Simulation summary

When LaRu2P2 in I4/mmm ((110) in-plane biaxial strain of +1.2%) is calculated with DFT (r2SCAN), the density of states within about 0.2 eV of the Fermi level is 0.528 states/eV per atom, the energy relative to the unstrained cell is 4.294 meV/atom and the mean in-plane stress, positive in tension is 3.178 GPa.
When Pb4C3Ge in Amm2 ((010) in-plane biaxial strain of -3%) is calculated with DFT (PBEsol), the density of states within about 0.2 eV of the Fermi level is 0.201 states/eV per atom, the energy relative to the unstrained cell is 15.49 meV/atom and the mean in-plane stress, positive in tension is -3.588 GPa.
Experiment gives MnTe (P63/mmc) an ordered moment of 4.62 μB (for Mn, at 2 K, by neutron diffraction, on a single crystal). When MnTe in P63/mmc ([11-20] axis strained by +2%, remaining dimensions unchanged) is calculated with TPSS (remark: not the ground state), the density of states within about 0.2 eV of the Fermi level is 0.793 states/eV per atom, the mean Fermi velocity is 3.864 10⁵ m/s, the spin polarisation near the Fermi level is -25.78 % and the largest spin moment on one atom is 3.738 μB.
We ran DFT-LDA on Ti3InN4 in Pm-3m and found that its density of states within about 0.2 eV of the Fermi level is 0.486 states/eV per atom.
When cubic Laves phase ScIr2 ((110) in-plane biaxial strain of -0.8%) is calculated with PW91, the density of states within about 0.2 eV of the Fermi level is 0.653 states/eV per atom.
We ran LDA+SOC on LaIn3 in Pm-3m and found that its density of states within about 0.2 eV of the Fermi level is 0.526 states/eV per atom.
When Ni3CdN in Pm-3m is calculated with DFT (PBE), the density of states within about 0.2 eV of the Fermi level is 0.692 states/eV per atom, the Drude plasma energy (mean over directions) is 3.257 eV and the resistivity times mean free path, ρλ (mean over directions) is 14.37 10⁻¹⁶ Ω m².
Experimentally, Al (Fm-3m) has a shear modulus of 25 GPa (approximate), a Young's modulus of 70 GPa (thin rod), a Poisson's ratio of 0.33 (fcc) and a longitudinal speed of sound of 6.42 km/s (approximate). We ran PBEsol+D3(BJ) on Al and found that its density of states within about 0.2 eV of the Fermi level is 0.396 states/eV per atom, its shear modulus (Hill average) is 38.54 GPa, its Young's modulus (Hill average) is 101.4 GPa, its energy relative to the P63/mmc structure is -15.13 meV/atom, its Poisson's ratio (Hill average) is 0.315 and its longitudinal speed of sound in a polycrystal is 7.059 km/s.
We ran PBEsol+U on VNCl in Cmmm (at 6 GPa) and found that its density of states within about 0.2 eV of the Fermi level is 0.082 states/eV per atom, its spin polarisation near the Fermi level is 96.10 % and its largest spin moment on one atom is 1.478 μB.
We ran DFT-LDA on TiYAl2O6 in P-3m1 (shear strain of +6.75% between the [1-100] and [0001] directions) (remark: doubtful: the average over energy may be far from the value at the Fermi level itself, and can even change the other way) and found that its density of states within about 0.2 eV of the Fermi level is 0.314 states/eV per atom.
Measurements on unstrained Ni3Fe (Cu3Au type, Pm-3m) find an ordered moment of 2.99 μB (for Fe, ordered state). When Ni3Fe in Pmmn (+1% biaxial strain in the (001) plane) is calculated with DFT (PBE), the density of states within about 0.2 eV of the Fermi level is 0.929 states/eV per atom, the spin polarisation near the Fermi level is -64.48 %, the largest spin moment on one atom is 2.825 μB, the energy relative to the unstrained cell is 2.233 meV/atom and the mean in-plane stress, positive in tension is 3.234 GPa.
When Co2PdPtCu4 in P4mm (+1.5% biaxial strain in the (001) plane) is calculated with PW91, the density of states within about 0.2 eV of the Fermi level is 0.761 states/eV per atom, the spin polarisation near the Fermi level is -52.42 % and the largest spin moment on one atom is 1.828 μB.
Measurements on Sn (Fd-3m) find a C11 of 69 GPa (gray tin, 300 K), a C12 of 29 GPa (diamond) and a C44 of 32 GPa (inelastic neutron scattering data). Measurements on Sn (body-centred tetragonal, I41/amd) find a shear modulus of 19 GPa and a Young's modulus of 55 GPa. We ran rev-vdW-DF2 on diamond cubic Sn and found that its density of states within about 0.2 eV of the Fermi level is 0.087 states/eV per atom, its shear modulus (Hill average) is 20.03 GPa, its Young's modulus (Hill average) is 51.10 GPa, its elastic constant C11 is 56.38 GPa, its elastic constant C12 is 28.82 GPa and its elastic constant C44 is 25.73 GPa.
We ran PBE+SOC on SnGe9 in Imm2 (+1.6% uniaxial strain along [001]) and found that its density of states within about 0.2 eV of the Fermi level is 0.032 states/eV per atom.
We ran DFT (PBE) on LiCoO2 in P4/mmm (remark: doubtful) and found that its density of states within about 0.2 eV of the Fermi level is 0.638 states/eV per atom and its energy relative to the R-3m structure is 197.6 meV/atom.
When PtGe in P63mc is calculated with LDA (VWN), the density of states within about 0.2 eV of the Fermi level is 0.405 states/eV per atom.